Compound  Space group  Case  Method  Remark  Volume per atom [Å³ per atom]  observed
V₅Ru₄Co  P4/mmm, no. 123  ε_biax = -2.25% in the (001) plane  PET-OMat-S (machine-learned potential)  -  13.2  -
BeZn₂SeTe₂  Imm2, no. 44  -  SevenNet-0+D3(BJ) (machine-learned potential)  -  23.9  -
Mn₆FeGaO₂  Fm3̄m, no. 225  -  PET-OMat-S (machine-learned potential)  -  16.2  -
Ti₂Rh  I4/mmm, no. 139  -  BEEF-vdW  -  15.5  -
C₁₂H₁₆CdN₂O₈  C2/m, no. 12  at 6 gigapascals  rVV10  -  8.0  C12H16CdN2O8 (C2/m) at ambient pressure: volume = 9.86 Å³/atom (293 K, diffraction)
Ag₄SiCSe₆  Pm, no. 6  -  SCAN  -  23.3  -
Ir₃PtPd₃Al  C2/c, no. 15  -  GGA-PBEsol  -  14.2  -
MnFe₆  C2/m, no. 12  +3% uniaxial strain parallel to [010]  r2SCAN meta-GGA  not the ground state; doubtful: it relaxed to a cell whose proportions differ from the given one's by over 8%  12.6  -
NbP  I4₁md, no. 109  -  GGA-PBEsol  -  15.5  -
Ba₅Hf₄O₁₃  I4/mmm, no. 139  -1% uniaxial strain parallel to [001]  CHGNet 0.3.0 (machine-learned potential)  -  15.5  -
TaWGe  P6̄2m, no. 189  -  HSE06 hybrid DFT  -  15.9  -
La₃Cu₄Ga₄  I4̄3m, no. 217  -  GGA-PBEsol  -  19.5  -
YSc₂In₂N₅  R3m, no. 160  +2.25% uniaxial strain parallel to [0001]  PET-OMAD-S (machine-learned potential)  -  12.5  -
ZrPtS₄  P1̄, no. 2  -  MACE-MPA-0+D3(BJ) (machine-learned potential)  -  20.3  -
CsNaHgBi  R3m, no. 160  -  PET-OMat-S (machine-learned potential)  -  45.9  -
In₂AlP₂As  Cm, no. 8  -  r2SCAN meta-GGA  -  24.7  -
β-Mn₂V₂O₇  -  ε_biax = -1.6% in the (001) plane  r2SCAN meta-GGA  -  12.2  unstrained Mn2V2O7 (C2/m): volume = 12.85 Å³/atom (diffraction)
Zn₅S₃Se₂  R3m, no. 160  -  GGA-PBEsol  -  20.5  -
Mg4HgTe5  R-3m  -  r2SCAN meta-GGA  -  26.9  -
VGaO₂  R3̄m, no. 166  -  GGA-PBEsol  -  10.8  -
LaFeO3  Imma  -1.6% biaxial strain in the (001) plane  HSE06 hybrid DFT  -  11.9  unstrained LaFeO3 (Pnma): volume = 12.10 Å³/atom (50 K, diffraction)
Zr₃W₂  I4/mmm, no. 139  +0.8% uniaxial strain parallel to [001]  HSE06 hybrid DFT  -  20.1  -
Cu₅Zn₄Sn  P4/mmm, no. 123  -  PET-OMAD-S (machine-learned potential)  -  13.4  -
Al₅NAs₂Sb₂  R3m, no. 160  -  GGA-PBEsol  -  22.6  -